How well do first-principles methods describe La2Ni5C3 (P4/mbm)?

Volume
- calculated, r2SCAN+rVV10: 13.64 Å³/atom
- calculated, DFT-PBE: 14.02 Å³/atom
- calculated, DFT-r2SCAN: 13.77 Å³/atom
- lab: 13.98 Å³/atom (diffraction)